Simulation summary

## Fe7Al2Ga2 in P-6m2
DFT (PBE) results
cell volume per atom: 13.0 Å³/atom

## ordered SnS0.5Se1.5 in C2
HSE06+D3(BJ) results
calculated E_gap: 2.15 eV

## Fe6AlAsN2 in I-42m
PET-OMat-S (machine-learned potential) results
cell volume per atom: 10.7 Å³/atom

## CsCaH3 in Pm-3m, ε_biax = +2% in the (111) plane
DFT-LDA results
εs: 9.8

## MnFeNi2 in Pmmm, -2.4% biaxial strain in the (001) plane
DFT (PBEsol) results
lattice parameter along the a axis: 2.417 Å
cell length b: 3.450 Å
c: 5.030 Å
mass density: 9.035 g/cm³
mean NN distance: 2.417 Å
shortest Mn–neighbor distance in the first coordination shell: 2.417 Å

## Rb in Im-3m
DFT (PBE) results
D(E) averaged from about 0.2 eV below to about 0.2 eV above EF: 0.903 states/eV per atom
average band velocity magnitude at EF: 7.318 10⁵ m/s

## CaCo4O8 in R-3m, +2% strain along the [0001] axis, no transverse cell relaxation
DFT (PBEsol) results
net magnetic moment μ: 0.15 μB/atom

## Sr3Ti2SnO9 in P4/mmm, ε_[100] = -1.2%, uniaxial
DFT (PBE) results
energy relative to the unstrained structure: 1.625 meV atom⁻¹
uniaxial stress (tension positive): -3.232 GPa

## CoAl in P63/mmc, on the lattice of CoCu
DFT-LDA results
calculated E_gap: 0.00 eV
measured: unstrained CoAl (Pm-3m): band gap = 0 eV (metallic, no gap)

## ordered GaP0.5As0.5 in Pmn21, ε_biax = +1% in the (001) plane
mBJ results
remark: doubtful
average electron effective mass: 0.22 m_0

## WC-type MoN in P-6m2, ε_biax = +2.4% in the (0001) plane
r2SCAN meta-GGA results
D(E) averaged from about 0.2 eV below to about 0.2 eV above EF: 0.555 states/eV per atom
average band velocity magnitude at EF: 6.116 10⁵ m/s
energy relative to the unstrained structure: 23.11 meV atom⁻¹
⟨σ∥⟩ (tension positive): 15.08 GPa

## Fe2PtNi9 in Cmmm
EAM (force field) results
VRH shear modulus G: 72.40 GPa
Young's modulus (Voigt–Reuss–Hill average): 191.4 GPa
ν (Hill average): 0.322
longitudinal sound speed in the polycrystalline material: 5.151 km s⁻¹
aggregate shear-wave velocity VS: 2.638 km s⁻¹
Debye characteristic temperature from elastic data: 394.3 K

## fcc Pb
optB86b-vdW results
average band velocity magnitude at EF: 13.86 10⁵ m/s
ħω_p (directional average): 9.235 eV
⟨ρλ⟩ (orientational average): 8.218 10⁻¹⁶ Ω m²
measured: plasma energy = 7.36 eV (from a Drude fit to permittivity)

## Sn3CO8 in C2
DFT (PBEsol) results
enthalpy of formation: -1.43 eV atom⁻¹

## Sn2HfRuO6 in P4/mmm, at a pressure of 16 GPa
SevenNet-l3i5 (machine-learned potential) results
cell volume per atom: 12.3 Å³/atom

## Fe2Pt2Co3 in I4/mmm
MACE-MPA-0 (machine-learned potential) results
enthalpy of formation: -0.04 eV atom⁻¹

## ordered GaP0.2As0.8 in R3m, ε_biax = -1% in the (0001) plane
DFT (PBEsol) results
calculated direct band gap: 0.505 eV
measured: GaP0.2As0.8 (alloy, F-43m): band gap = 1.67 eV (polycrystal, 1e+17 carriers per cm³, 300 K, direct, electroreflectance)

## HfTiV2O8 in Pm
r2SCAN meta-GGA results
net magnetic moment μ: 0.17 μB/atom

## Li2O in Fm-3m, ε_biax = +1.6% in the (111) plane
r2SCAN meta-GGA results
energy relative to the unstrained structure: 2.389 meV atom⁻¹
⟨σ∥⟩ (tension positive): 2.983 GPa

## Gd2Fe5B2C2 in C2/m
PBE+U results
net magnetic moment μ: 0.58 μB/atom

## galena (PbS), ε_biax = +1.5% in the (001) plane
DFT (PBE) results
mass density: 7.172 g/cm³
mean NN distance: 2.988 Å
shortest S–neighbor distance in the first coordination shell: 2.988 Å
distance from S to its farthest first-shell neighbor: 3.045 Å
strain along the (001) plane normal: -0.390 %
measured: unstrained PbS (cubic, Fm-3m): density = 7.6 g/cm³ (298 K)

## SbTaO4 in Cmmm
optB86b-vdW results
calculated direct band gap: 1.014 eV
measured: SbTaO4 (Pna21): band gap = 3.7 eV (powder, diffuse reflectance)

## Ni15Al4 in P4/mmm
DFT (PBEsol) results
mass density: 7.764 g/cm³
mean NN distance: 2.438 Å
lattice parameter along the a axis: 3.525 Å
c: 17.02 Å
average first-shell bond length around the Ni site: 2.471 Å

## ZrVSe3Te, two-dimensional structure
DFT (PBEsol) results
mean NN distance: 2.567 Å
height difference Δz between the highest and lowest atoms: 3.534 Å
lattice parameter along the a axis: 3.534 Å
cell length b: 6.198 Å
average nearest-neighbor distance at the 6-coordinate V site: 2.554 Å